CGeSiSn (Cm, No. 8), -3% equibiaxial strain in (001)
functional: PET-MAD-S 1.6 (machine-learned potential)
cell volume per atom: 18 Å³ per atom

Na2AgBi3S6 (C2/m), -1% biaxial strain in the (001) plane
functional: PBE
cell volume per atom: 24 Å³ per atom

CoIr (R-3m, No. 166), uniaxial strain ε = +0.8% along [11-20]
functional: AM05
remark: not the ground state
cell volume per atom: 12 Å³ per atom

Ni2PtCuAl2 (P-4m2)
functional: r2SCAN
cell volume per atom: 15 Å³ per atom

In3AlGaAs5 (Cm)
functional: PBEsol
cell volume per atom: 26 Å³ per atom

Pt2Pd (P-3m1)
functional: PBE
cell volume per atom: 15 Å³ per atom

CrN3Ta2 (P-62m, No. 189), at 3 GPa
functional: PBEsol
cell volume per atom: 11 Å³ per atom

HfO4Zr (Pc, No. 7)
functional: PBEsol
cell volume per atom: 11 Å³ per atom

AlAsBN (P3m1, No. 156)
functional: r2SCAN+rVV10
cell volume per atom: 14 Å³ per atom

W3VSe6Te2 (Pmm2)
functional: PBE+D3(BJ)
cell volume per atom: 21 Å³ per atom

cubic antiperovskite ClLi3O
functional: LDA
cell volume per atom: 11 Å³ per atom

HfN4Ti2Zr (Pmmm, No. 47), +0.8% equibiaxial strain in (010)
functional: PBEsol
cell volume per atom: 11 Å³ per atom

SSeSn (P63mc, No. 186), +1.5% equibiaxial strain in (0001)
functional: PET-OMat-S+D3(BJ) (machine-learned potential)
cell volume per atom: 25 Å³ per atom

MgHgS2 (P-4m2)
functional: r2SCAN
cell volume per atom: 24 Å³ per atom

BaInP (I41md, No. 109), at 1.5 GPa
functional: LDA
cell volume per atom: 27 Å³ per atom

MoReS4 (P-6m2, No. 187), at 1 GPa
functional: rev-vdW-DF2
cell volume per atom: 17 Å³ per atom

TaNbRu2 (P4/mmm), +1.6% biaxial strain in the (001) plane
functional: PET-OMat-S (machine-learned potential)
cell volume per atom: 16 Å³ per atom

alpha-ClCs
functional: LAK
cell volume per atom: 35 Å³ per atom
experiment: volume = 34.84 Å³/atom (diffraction)

Ge2NiPd (Pmn21, No. 31), +0.75% equibiaxial strain in (001)
functional: PET-OMat-S (machine-learned potential)
cell volume per atom: 15 Å³ per atom

B1 ClLi
functional: PBE
cell volume per atom: 17 Å³ per atom
experiment: volume = 17.00 Å³/atom (diffraction)

MoN2Nb (P63/mmc, No. 194)
functional: PBE
cell volume per atom: 10 Å³ per atom

MoReS8W2 (P-6m2, No. 187)
functional: PBE+D3(BJ)
cell volume per atom: 17 Å³ per atom

Nb3Zr2N5 (R-3m)
functional: LDA
cell volume per atom: 11 Å³ per atom

Co2RhRu (P4/mmm, No. 123)
functional: PET-OMat-S (machine-learned potential)
cell volume per atom: 12 Å³ per atom

CrN2Ti (P4/mmm, No. 123)
functional: MACE-MPA-0 (machine-learned potential)
cell volume per atom: 9 Å³ per atom

Sr2CeWS6 (P4/mmm)
functional: SevenNet-0 (machine-learned potential)
cell volume per atom: 26 Å³ per atom

HfTi3VN5 (Cm), -1% biaxial strain in the (100) plane
functional: MACE-MPA-0 (machine-learned potential)
cell volume per atom: 10 Å³ per atom

HfTi3N2 (Pmn21), +1.2% biaxial strain in the (001) plane
functional: r2SCAN
cell volume per atom: 13 Å³ per atom

B2NP (P-6m2)
functional: rev-vdW-DF2
cell volume per atom: 12 Å³ per atom

HfO10Zr4 (R-3m, No. 166), +1% equibiaxial strain in (0001)
functional: PBEsol
cell volume per atom: 11 Å³ per atom

Cu2Co3Ni3 (P4mm)
functional: EAM (force field)
cell volume per atom: 11 Å³ per atom

As2MgSi (Pna21, No. 33)
functional: LDA
cell volume per atom: 23 Å³ per atom